{"compound": "BiSbSe2Te", "system": "isolated sheet, uniaxial strain εxx = +4%, x ∥ shortest lattice vector", "method": "r2SCAN+D3(BJ)", "valence band maximum below the vacuum level [eV]": 5.82}
{"compound": "orthorhombic BaSrRu2O6", "space_group": "#38", "system": "biaxially strained by +0.75% in the (100) plane", "method": "PBE", "magnetic moment [μB per atom]": 0.13}
{"compound": "monoclinic GaAl5P2Sb4", "space_group": "#8", "method": "PW91", "computed smallest direct gap [eV]": 0.515}
{"compound": "SrGa3", "space_group": "Pm-3m", "method": "PBEsol", "remark": "doubtful", "D(E) averaged from about 0.2 eV below to about 0.2 eV above EF [states/eV per atom]": 0.499, "average vF [10⁵ m/s]": 7.801}
{"compound": "Mo2SeTe3", "system": "sheet, -0.5% uniaxial strain along a shortest lattice vector", "method": "PBE", "transverse in-plane strain ε_trans [%]": 0.113}
{"compound": "Ni2CuAl", "space_group": "P3m1", "system": "on the lattice of Ni2CuSn", "method": "PBE", "average nearest-neighbor distance [Å]": 2.554}
{"compound": "rhombohedral Li16Nb2N8O", "space_group": "#148", "system": "biaxially strained by +0.8% in the (0001) plane", "method": "PBE", "strain energy [meV atom⁻¹]": 0.484, "average in-plane stress (tensile positive) [GPa]": 1.233}
{"compound": "Ge2SeTe", "system": "isolated sheet, in-plane uniaxial ε = +2%, ⊥ shortest lattice translation, other dimensions kept constant", "method": "rev-vdW-DF2", "hole effective mass (harmonic mean over directions) [m0]": 0.159, "strain energy [meV atom⁻¹]": 1.570, "uniaxial stress (tension positive) [N/m]": 1.082}
{"compound": "monoclinic In4GaAlAs6", "space_group": "#8", "system": "under an applied pressure of 4 GPa", "method": "rSCAN", "computed bandgap [eV]": 0.75}
{"compound": "delafossite CuGaO2", "space_group": "#166", "method": "PET-MAD-S 1.6 (machine-learned potential)", "compression modulus [GPa]": 168, "experiment": "bulk modulus 202 GPa (delafossite, powder)"}
{"compound": "monoclinic InGa3P4", "space_group": "#8", "system": "biaxially strained by +2.4% in the (100) plane", "method": "GFN1-xTB (tight binding)", "average volume per atom [Å3/atom]": 23.9}
{"compound": "monoclinic IrPt3Si4", "space_group": "#6", "method": "PET-OMat-S (machine-learned potential)", "modulus of rigidity (Hill average) [GPa]": 77.88, "VRH-averaged elastic modulus E [GPa]": 205.2}
{"compound": "Au4NBr", "space_group": "P-43m", "method": "r2SCAN+rVV10", "remark": "without LO-TO splitting", "maximum zone-center phonon frequency (no LO-TO splitting) [cm^-1]": 660}
{"compound": "Mn2Co4GeSb", "space_group": "R-3m", "method": "LDA (VWN)", "D(E) averaged from about 0.2 eV below to about 0.2 eV above EF [states/eV per atom]": 0.608, "spin polarization ratio near the Fermi energy [%]": -16.40, "largest local spin magnetic moment μ_spin [μ_B]": 2.996}
{"compound": "cubic TiGe", "space_group": "#216", "method": "PW91", "average volume per atom [Å3/atom]": 25.1}
{"compound": "tetragonal Ta2O5", "space_group": "#139", "method": "HSE06@PBE", "computed smallest direct gap [eV]": 3.439, "experiment": "Ta2O5 (Amm2): band gap 4.0 eV (powder, diffuse reflectance)"}